- AgAlSb4O12 [P2/m]: PBEsol a 4.494 Å, unit-cell edge length b 9.121 Å, cell parameter along the c axis 5.219 Å, mass per unit volume 6.319 g/cm^3, average nearest-neighbour interatomic distance 2.000 Å, lattice parameter β (conventional cell) 91.04 degrees
- ScSbTe3 [Immm], at 4 gigapascals: PBE a 4.101 Å, unit-cell edge length b 6.063 Å, cell parameter along the c axis 22.89 Å, mass per unit volume 6.412 g/cm^3, average nearest-neighbour interatomic distance 2.925 Å, mean distance d_avg of the 6 nearest atoms from the Sc site 2.968 Å
- TaMo3S8 [Imm2]: PBE+D3(BJ) a 3.191 Å, unit-cell edge length b 23.89 Å, cell parameter along the c axis 5.530 Å, mass per unit volume 5.713 g/cm^3, average nearest-neighbour interatomic distance 2.410 Å, shortest S–neighbor distance in the first coordination shell 2.407 Å
- Pb2SbNbO6 [Amm2], biaxial ε_∥ = -1%, (010) plane: PBE a 7.919 Å, unit-cell edge length b 6.263 Å, cell parameter along the c axis 7.674 Å, mass per unit volume 6.326 g/cm^3, average nearest-neighbour interatomic distance 2.006 Å, shortest O–neighbor distance in the first coordination shell 1.830 Å
- VPtTe4 [P2/m], at 6 GPa: PBEsol a 5.445 Å, unit-cell edge length b 3.735 Å, cell parameter along the c axis 6.721 Å, mass per unit volume 9.191 g/cm^3, average nearest-neighbour interatomic distance 2.646 Å
- CrSi [P213]: PBEsol a 4.548 Å, mass per unit volume 5.656 g/cm^3, average nearest-neighbour interatomic distance 2.286 Å, shortest Si–neighbor distance in the first coordination shell 2.286 Å, longest Si bond length in the first coordination shell 2.807 Å [expt.: a = 4.629 Å (cubic B20, X-ray diffraction), density = 5.43 g/cm³ (cubic, theoretical density)]
- Sn6SSe5 [Amm2]: rev-vdW-DF2 a 12.75 Å, unit-cell edge length b 4.231 Å, cell parameter along the c axis 11.74 Å, mass per unit volume 5.970 g/cm^3, average nearest-neighbour interatomic distance 2.722 Å, shortest Sn–neighbor distance in the first coordination shell 2.606 Å
- ordered SnS0.5Se0.5 [R-3m]: PBE a 4.208 Å, cell parameter along the c axis 20.60 Å, mass per unit volume 5.495 g/cm^3, average nearest-neighbour interatomic distance 2.955 Å
- BaCaCd4Sb4 [P2/m]: PBE a 7.916 Å, unit-cell edge length b 4.807 Å, cell parameter along the c axis 8.271 Å, mass per unit volume 5.878 g/cm^3, average nearest-neighbour interatomic distance 3.000 Å, lattice parameter β (conventional cell) 90.24 degrees
- PdAu6AgIn2 [P3m1]: PBE (remark: doubtful: the k-mesh, or the interpolation on it, may be too coarse) a 4.563 Å, cell parameter along the c axis 11.47 Å
- In4YSc3N8 [P3m1]: PBEsol a 3.590 Å, cell parameter along the c axis 21.72 Å, mass per unit volume 5.446 g/cm^3, average nearest-neighbour interatomic distance 2.128 Å
- LaMnGa2 [P4/mmm], biaxial ε_∥ = -1.2%, (001) plane: PBEsol a 3.242 Å, cell parameter along the c axis 7.096 Å, mass per unit volume 7.420 g/cm^3, average nearest-neighbour interatomic distance 2.788 Å, shortest Mn–neighbor distance in the first coordination shell 2.657 Å, longest Mn bond length in the first coordination shell 2.657 Å
- ordered Ge0.2Si0.8 [R3m]: PBEsol a 3.873 Å, cell parameter along the c axis 47.41 Å, mass per unit volume 2.993 g/cm^3, average nearest-neighbour interatomic distance 2.362 Å, shortest Si–neighbor distance in the first coordination shell 2.349 Å, longest Si bond length in the first coordination shell 2.402 Å
- PtCdC2 [P4/nmm]: PBE a 4.030 Å, cell parameter along the c axis 6.824 Å, mass per unit volume 9.933 g/cm^3, average nearest-neighbour interatomic distance 1.775 Å
- TaS2 [R-3m], -1% biaxial strain in the (0001) plane: PBE+D3(BJ) a 3.295 Å, cell parameter along the c axis 35.34 Å, mass per unit volume 7.351 g/cm^3, average nearest-neighbour interatomic distance 2.460 Å, shortest Ta–neighbor distance in the first coordination shell 2.459 Å, longest Ta bond length in the first coordination shell 2.461 Å [expt.: unstrained TaS2 (delta, R-3m): a = 3.34, c = 35.94 Å; unstrained TaS2 (phase not stated): density = 6.86 g/cm³]
- ZrTi2Cr2N5 [R3m]: PBE a 3.061 Å, cell parameter along the c axis 36.13 Å, mass per unit volume 6.135 g/cm^3, average nearest-neighbour interatomic distance 2.119 Å
- LiCoSn4 [I4/mcm]: PBE a 6.532 Å, cell parameter along the c axis 11.61 Å
- Cu3Ge [P-6m2], biaxial ε_∥ = -0.75%, (0001) plane: PBEsol a 2.671 Å, cell parameter along the c axis 8.247 Å, mass per unit volume 8.582 g/cm^3, average nearest-neighbour interatomic distance 2.548 Å, shortest Cu–neighbor distance in the first coordination shell 2.522 Å, longest Cu bond length in the first coordination shell 2.671 Å
- BiSb3Se3Te3 [R3m]: r2SCAN+D3(BJ) a 4.178 Å, cell parameter along the c axis 60.14 Å, mass per unit volume 6.543 g/cm^3, average nearest-neighbour interatomic distance 2.958 Å, shortest Bi–neighbor distance in the first coordination shell 3.022 Å, longest Bi bond length in the first coordination shell 3.079 Å
- In3Ga2P3As2 [Imm2], +1% biaxial strain in the (001) plane: PBEsol a 4.119 Å, unit-cell edge length b 4.130 Å, cell parameter along the c axis 28.75 Å, mass per unit volume 4.934 g/cm^3, average nearest-neighbour interatomic distance 2.484 Å, shortest In–neighbor distance in the first coordination shell 2.542 Å
- ordered Ta0.25Nb0.75N [P-6m2], under uniaxial strain of +0.75% in the [0001] direction: PBEsol a 5.856 Å, cell parameter along the c axis 2.882 Å, mass per unit volume 10.01 g/cm^3, average nearest-neighbour interatomic distance 2.213 Å, shortest Nb–neighbor distance in the first coordination shell 2.218 Å, longest Nb bond length in the first coordination shell 2.229 Å
- ordered Ga1.5Al0.5O3 [Cm], under uniaxial strain of -0.75% in the [001] direction: PBE a 12.36 Å, unit-cell edge length b 3.039 Å, cell parameter along the c axis 5.795 Å, mass per unit volume 5.219 g/cm^3, average nearest-neighbour interatomic distance 1.877 Å, shortest O–neighbor distance in the first coordination shell 1.851 Å
- SnGe3SSe3 [Pm], at 1 gigapascals: rev-vdW-DF2 a 4.348 Å, unit-cell edge length b 3.892 Å, cell parameter along the c axis 10.94 Å, mass per unit volume 5.434 g/cm^3, average nearest-neighbour interatomic distance 2.555 Å, shortest Ge–neighbor distance in the first coordination shell 2.405 Å
- InAlPBi [R3m], biaxial ε_∥ = -4.5%, (0001) plane: PBEsol a 4.128 Å, cell parameter along the c axis 21.70 Å, mass per unit volume 5.939 g/cm^3, average nearest-neighbour interatomic distance 2.470 Å, shortest P–neighbor distance in the first coordination shell 2.352 Å, longest P bond length in the first coordination shell 2.538 Å